compound, symmetry, case, observed, method, remark, result
In3PAs2, "Cmc2_1, No. 36", -, -, r2SCAN, -, density ρ 5.280 g/cm³; avg. NN distance r_NN 2.587 Å; lattice parameter along the a axis 12.79 Å; b lattice parameter 7.382 Å; length of lattice vector c 7.001 Å; average of the 4 shortest interatomic distances from the In site 2.616 Å
SrCu2Te2, "I4/mmm, No. 139", -, -, PET-MAD-S 1.6+D3(BJ) (machine-learned potential), -, average volume per atom 23.7 Å3/atom
Mg2Cd3S5, "R-3m, No. 166", under biaxial strain of +2% in the (10-10) plane, -, PBEsol, -, total energy per atom referenced to zero strain 6.767 meV/atom; mean biaxial stress (tension positive) 2.802 GPa
Sr2SeF2, I4/mmm, on the lattice of Ba2SeF2, -, r2SCAN, -, avg. NN distance r_NN 2.764 Å; average of the 4 shortest interatomic distances from the Sr site 2.561 Å
RbBa2SbO, "P4/mmm, No. 123", -, -, HSE06, -, calculated VBM–CBM gap 0.70 eV
Rh5Co, "P4/mmm, No. 123", under 6 GPa pressure, -, r2SCAN, doubtful: a reported test of magnetic order or of stability may not show what is said of it, maximum local spin moment 2.153 μB
ZrCuAl2, P4/mmm, -, -, r2SCAN, -, ΔE_f -0.45 eV per atom
Zr2N2Te, "P6_3/mmc, No. 194", under 5 GPa pressure, -, PBEsol, -, average volume per atom 15.8 Å3/atom
ScRhS, "F-43m, No. 216", -, -, rev-vdW-DF2, -, calculated VBM–CBM gap 0.00 eV
Ba2VS2Se2, "I4/mmm, No. 139", -, -, PET-OMat-S (machine-learned potential), -, Voigt–Reuss–Hill shear modulus 26.67 GPa; Young's modulus E in the Hill approximation 68.11 GPa; elastic tensor component C11 92.73 GPa; elastic tensor component C12 46.31 GPa; elastic tensor component C13 26.55 GPa; elastic tensor component C33 79.85 GPa
Hf2Ti2C, P-3m1, -, -, HSE06, -, elastic tensor component C33 251.2 GPa; elastic tensor component C44 74.28 GPa; isotropic Poisson ratio (VRH) 0.222; aggregate compressional wave velocity V_P 5.280 km/s; shear sound speed (polycrystalline) 3.157 km/s; Debye temperature (elastic) 404.0 K
hexagonal tungsten monocarbide, "P-6m2, No. 187", under biaxial strain of +3% in the (11-20) plane, "unstrained WC (hexagonal WC, P-6m2): a = 2.906, c = 2.837 Å (ceramic, X-ray diffraction); unstrained WC (hexagonal, P-6m2): density 15630 kg/m³", r2SCAN, -, lattice parameter along the a axis 2.968 Å; length of lattice vector c 2.921 Å; density ρ 14.93 g/cm³; avg. NN distance r_NN 2.226 Å; minimum first-shell coordination distance d_min of C 2.226 Å; longest center-to-vertex distance in the C coordination polyhedron 2.260 Å
LaPt3P, "P4mm, No. 99", -, -, r2SCAN, -, ΔE_f -1.13 eV per atom
NiB, Cmcm, -, -, r2SCAN, -, longest center-to-vertex distance in the Ni coordination polyhedron 2.158 Å
PtAu2Zn, P4mm, -, -, r²SCAN+rVV10, -, average volume per atom 15.8 Å3/atom
CaAu2Si, "R-3m, No. 166", -, -, HSE12s, -, calculated VBM–CBM gap 0.00 eV
MgNi2Ga, "P6_3/mmc, No. 194", -, -, PBEsol, -, average volume per atom 13.7 Å3/atom
Rb2LiYBr6 elpasolite, Fm-3m, -, Rb2LiYBr6 (phase not stated): density 3.8 g/cm³ (Ce-doped), HSE06, -, density ρ 3.706 g/cm³; avg. NN distance r_NN 2.972 Å; lattice parameter along the a axis 11.02 Å; average of the 2 shortest interatomic distances from the Br site 2.754 Å
ScC2, "P6/mmm, No. 191", lattice fixed to that of ScB2, -, r2SCAN, -, calculated VBM–CBM gap 0.00 eV
CaCu4In, "F-43m, No. 216", "ε_[001] = -1.5%, uniaxial", -, PBEsol, -, softest optical mode frequency at q = 0 (negative if unstable) 106.1 cm^-1
barium triselenide, "P-42_1m, No. 113", under 0.5 GPa pressure, -, r2SCAN, without LO-TO splitting, top zone-centre optical mode 255 cm^-1
Pd2AuCu3, "P4/mmm, No. 123", -, -, EAM (force field), -, average volume per atom 13.9 Å3/atom
MgCdHg2S4, Cm, -, -, PBEsol, -, lattice parameter along the a axis 13.55 Å; b lattice parameter 4.121 Å; length of lattice vector c 7.116 Å; density ρ 5.656 g/cm³; avg. NN distance r_NN 2.493 Å; cell angle beta (conventional cell) 100.2 deg
strontium gallate, "C2, No. 5", -, -, MACE-MPA-0 (machine-learned potential), -, softest optical mode frequency at q = 0 (negative if unstable) 43.53 cm^-1